## zincblende cadmium selenide (F-43m, No. 216), under an applied pressure of 2 GPa
PBEsol results
unit-cell edge length a: 6.011 Å
ρ: 5.853 g/cm3
⟨d<sub>NN</sub>⟩: 2.603 Å
shortest Se–X distance (X in the first shell): 2.603 Å
longest Se bond length in the first coordination shell: 2.603 Å
volume change: -3.457 %
experiment: CdSe (cubic, F-43m) at ambient pressure: a = 6.081 Å; CdSe (sphalerite, F-43m) at ambient pressure: density = 5.674 g/cm³

## NbRu<sub>2</sub>Al (P4/mmm, No. 123)
PBEsol results
Debye temperature derived from elastic moduli: 482.4 K

## rocksalt strontium oxide
LDA results
calculated bandgap: 3.07 eV
experiment: band gap = 5.8 eV

## body-centered cubic niobium
r2SCAN results
intrinsic resistivity at 300 K: 19.4 μΩ cm
experiment: resistivity = 15.2 μΩ cm (polycrystal, 273 K, handbook value)

## V (Im-3m), +1% uniaxial strain along [001]
PBEsol results
ρ: 6.510 g/cm3
⟨d<sub>NN</sub>⟩: 2.565 Å
shortest V–X distance (X in the first shell): 2.565 Å
longest V bond length in the first coordination shell: 2.565 Å
average lateral strain: -0.358 %
experiment: unstrained V (bcc, Im-3m): density = 6.09 g/cm³ (293 K)

## BaCd<sub>3</sub>O<sub>4</sub> (Pm-3m, No. 221)
PBEsol results
remark: doubtful: the cell and its end members may not have kept one structure
ΔH<sub>mix</sub> relative to CdO (Fm-3m) and BaO (Fm-3m): 157.4 meV/atom

## TiAl3-type NbGa<sub>3</sub>, (001) in-plane biaxial strain of +1.5%
r2SCAN results
density of states within about 0.2 eV of the Fermi energy: 0.139 states/eV per atom
direction-averaged Drude plasma frequency: 2.119 eV
ω<sub>p</sub> (basal plane): 2.103 eV
bare c-axis plasma frequency ω<sub>p</sub>,c: 2.150 eV
orientation-averaged ρλ product: 52.22 10⁻¹⁶ Ω m²
ρ<sub>0λ</sub> within the basal plane: 57.87 10⁻¹⁶ Ω m²

## gold(I) sulfide (Au<sub>2</sub>S) (Pn-3m, No. 224), under an applied pressure of 4 GPa
PET-MAD-S 1.6 (machine-learned potential) results
average volume per atom: 23.5 Å³ per atom
experiment: Au2S (Pn-3m) at ambient pressure: volume = 21.09 Å³/atom (diffraction)